DFT results

formula	space group	case	functional	remark	result	experimental value
Hf2PbSiO8	Cmm2, No. 35	-	PBEsol	doubtful	mean electronic relative permittivity 5.351; long-wavelength refractive index (mean over directions) 2.313	-
Pt6InAl	P4/mmm, No. 123	-	r²SCAN	-	density of states within about 0.2 eV of the Fermi level 0.701 states/eV per atom	-
ZnTe	P63mc, No. 186	-	r²SCAN	without LO-TO splitting	highest zone-center phonon 200 cm-1	ZnTe (zinc blende, F-43m): highest zone-centre phonon = 177 cm⁻¹ (single crystal, 300 K, off-resonance Raman)
HfNbC2	R3m, No. 160	-	RPA@r²SCAN	-	formation energy -0.61 eV/atom	-
1T-MnSe2	P-3m1, No. 164	+1.5% (0001) biaxial strain	HSE06	-	magnetic moment 1.01 μB/atom	MnSe2 (P-3m1): saturation moment per atom = 1.3 μB (monolayer, film, approximate, MBE-grown on GaSe-seeded GaAs)
τ-MnAl	-	-	LDA	doubtful: it relaxed to a cell whose proportions differ from the given one's by over 8%	volume 12.2 Å³/atom	-
NaLi2SbBr6	R-3, No. 148	using the NaLi2AsBr6 cell parameters	PBEsol	-	static dielectric constant 10.0	-
In2Al3As3P2	Imm2, No. 44	at 4 GPa	HSE06	-	theoretical smallest direct gap 1.908 eV	-
Y2Rh3Ge	R-3m, No. 166	-	r²SCAN	-	formation energy -0.94 eV/atom	-
MoVS2Se2	P3m1, No. 156	-	r²SCAN+D3(BJ)	-	formation energy -0.94 eV/atom	-
Sc6InN7	I4/mmm	-	HSE06	-	theoretical band gap 1.09 eV	-
CsCl-type PdLi	-	-	HSE06	without LO-TO splitting	highest zone-center phonon 361 cm-1	-
CsY2TlSe4	P-6m2	-	HSE06	-	lowest optical phonon at the zone centre (negative if imaginary) 34.37 cm⁻¹	-
LiCd2AlSe4	I-4, No. 82	at 2 GPa	r²SCAN	-	lattice constant a 5.819 Å; lattice constant c 11.67 Å; density 4.831 g/cm³; mean distance to the nearest neighbour 2.453 Å; shortest distance from Se to its first shell of neighbours 2.379 Å; longest distance from Se to its first shell of neighbours 2.639 Å	-
Cr3Co4Zn	R-3m, No. 166	-	PBEsol	-	bulk modulus 238 GPa	-
Si4C3Ge	Pmm2, No. 25	+2% (001) biaxial strain	HSE06	without LO-TO splitting	highest zone-center phonon 780 cm-1	-